Simulation summary

crystal  space group  system  experimental value  method  result
gallium aluminum oxide GaAlO3  R32, no. 155  ε_biax = +1% in the (0001) plane  GaAlO3 (alloy, R-3c): band gap 6.45 eV (film, XPS energy-loss onset)  HSE06@PBE  computed Eg^dir 5.688 eV
Ni4GeSi3  Pm, no. 6  -  -  PET-OMat-S (machine-learned potential)  G_VRH 59.03 GPa; E_VRH 157.2 GPa
barium yttrium manganese oxide BaYMnO4  Pnma, no. 62  -  -  PBE+U  unit-cell parameter a 6.748 Å; lattice parameter b 5.704 Å; c-axis lattice parameter 10.04 Å
Pb4C3Ge  P-43m, no. 215  +1.5% strain along [110], no Poisson relaxation  -  GGA-PBE  mean distance to the closest neighbouring atom 2.421 Å; shortest Ge–neighbor distance in the first coordination shell 2.624 Å; distance from germanium to the furthest atom in its first coordination sphere 2.629 Å